Calculated properties

compound  space group  system  method  calculated bandgap energy [eV]  experimental value
cubic Ni6FePt  Fm-3m  superlattice period 1 + 1  SCAN  0.00  -
cubic CsInCl3  Fm-3m  -  SCAN  1.92  CsInCl3 (charge-ordered distorted double perovskite, I4/m): optical gap 3.0 eV (300 K, optical absorbance)
CdCl2  -  sheet  SCAN  4.55  -
monoclinic InGaAlAs3  Pc  superlattice period 2 + 2  HSE06@PBE  1.22  -
BiSbSeTe2  -  2D sheet, bilayer, one layer rotated by 180°, Te directly above Se  GLLB-SC  0.72  -
cubic Ag2Se  Fm-3m  -  PBEsol+D3(BJ)  0.00  Ag2Se (phase not stated): band gap 0.15 eV (298 K, direct)
Hg2TeSe  P3m1  1 + 1 superlattice  LAK  0.00  -
tetragonal AlInB2Sb4  P-4m2  superlattice period 1 + 1  PBEsol  0.00  -
cubic CsPbF3  -  -  SCAN  3.00  -
orthorhombic TiW2  Fmmm  -  vdW-DF-cx  0.00  -
monoclinic InGaN2  Cm  -  PBE+D3  0.42  In0.5Ga0.5N (alloy, wurtzite, P63mc): band gap 1.75 eV (film, 295 K, optical absorption)
CdF2  -  2D sheet, bilayer, one layer rotated by 180°, F directly above F  HSEsol  5.60  -
SnSSe  -  sheet, two layers, turned 180°, S over S  PBE  0.67  -
InTe  -  2D sheet, bilayer, parallel stacking, Te above a hollow site  HSE03  1.41  -
Sb2SeTe2  -  2D sheet, bilayer, parallel stacking, Se over Te  HSE06@PBE  0.67  -
rhombohedral MoS2  -  -  GW (G0W0@PBE)  1.14  -
ZrSSe  -  2D sheet, bilayer, one layer rotated by 180°, Se directly above S  r²SCAN  0.70  -
cubic Li2AgBi  F-43m  -  HSE06+D3(BJ)  0.00  -
paraelectric SbSI  -  -  PBE0@PBE  2.96  band gap 1.9 eV (powder, room-temperature diffuse reflectance)
MoSe2  -  sheet, two layers, parallel, Se over Mo  HSE06@PBE  1.60  -
monoclinic MgSiO3  C2/m  -  PBEsol  4.36  MgSiO3 (enstatite, Pbca): band gap 8.8 eV (300 K, normal-incidence specular reflectance)
Ge2SbBiSe5  -  2D sheet, bilayer, parallel stacking, Se over Sb  r2SCAN+rVV10  0.60  -
tetragonal Fe2Ni2Co  P4/m  superlattice period 1 + 1  PBEsol  0.00  -
orthorhombic AsSI  Pnma  -  GLLB-SC  2.26  -
monoclinic Pb2STe  Pm  -  HSE06  0.91  -
rhombohedral MoTeSe  R3m  -  PBE+D3(BJ)  0.57  -
ZnCdHg2S4  Pm  2 + 2 superlattice  PBE0@PBE  2.03  -
tetragonal VCrS4  I-4  superlattice period 1 + 1  PBE  0.00  -
hexagonal SnC  P63mc  -  SCAN  1.05  -
orthorhombic Co2Pt2CuNi  Pmn21  superlattice period 2 + 2  LDA (VWN)  0.00  -
trigonal Pd2Ni2SeSTe2  P3m1  superlattice period 1 + 1  rSCAN  0.00  -
PbSiSnGe  Pm  2 + 2 superlattice  LDA  0.00  -